When LiAsF6 [R-3] (+2% biaxial strain in the (10-10) plane) is calculated with HSE06@PBE, the calculated min. direct gap is 7.367 eV.
When K3Mn2ZnF9 [P4/mmm] is calculated with r2SCAN, the max. atomic spin moment ms is 4.620 μB.
When orthorhombic Al2NAs [Pmn2_1, No. 31] is calculated with LDA, the longest Al bond length in the first coordination shell is 1.972 angstrom.
When In4Al4As7Sb [Pm] (-1% biaxial strain in the (001) plane) is calculated with PBE, the volume is 27 Å³/atom.
When unstrained SnTe (Fm-3m) is measured, the volume is 31.45 Å³/atom (diffraction). We ran PBE+SOC on rock-salt SnTe (under biaxial strain of -2% in the (110) plane) and found that its volume is 33 Å³/atom.
When hexagonal ZnSnN2 [P-6m2, No. 187] (-1% axial strain in the [1-100] direction) is calculated with PBEsol, the E(ε) − E(0) is 0.548 meV per atom and the σ_uniaxial (tensile > 0) is -1.300 GPa.
We ran PET-OMAD-S (machine-learned potential) on rhombohedral Al2PSb [R3m, No. 160] (remark: without LO-TO splitting) and found that its highest optical phonon frequency at Γ is 410 1/cm.
We ran PET-OMat-S+D3(BJ) (machine-learned potential) on a two-dimensional crystal of HfNI (both in-plane lattice constants changed by -2%) (remark: without LO-TO splitting) and found that its highest optical phonon frequency at Γ is 619 1/cm.
When tetragonal Ga3P2As [I-4m2, No. 119] is calculated with PBE, the mh* (harmonic average over directions) is 0.150 m0, the arithmetic mean of the Voigt and Reuss shear moduli is 47.51 GPa, the Young's modulus E in the Hill approximation is 116.6 GPa, the c11 is 142.5 GPa and the c12 is 22.31 GPa.
When B-phase VO2 (-1% axial strain in the [100] direction) is calculated with PBEsol, the longest O bond length in the first coordination shell is 2.253 angstrom and the average strain perpendicular to the loading direction is 0.285 %.
We ran PBEsol on hexagonal SrHfZn6Ge3 [P-6, No. 174] (under biaxial strain of +1.6% in the (0001) plane) and found that its unit cell dimension a is 7.592 angstrom, its lattice parameter c is 3.928 angstrom, its mass density is 7.421 g/cm³, its nearest-neighbor distance averaged over all atoms is 2.627 angstrom, its shortest Zn–neighbor distance in the first coordination shell is 2.533 angstrom and its longest Zn bond length in the first coordination shell is 3.012 angstrom.
When B2 IrAl [Pm-3m, No. 221] is calculated with PBE, the ⟨vF⟩ is 4.395 10⁵ m/s, the arithmetic mean of the Voigt and Reuss shear moduli is 89.01 GPa, the Young's modulus E in the Hill approximation is 236.6 GPa, the c11 is 300.0 GPa, the c12 is 195.6 GPa and the c44 is 127.2 GPa.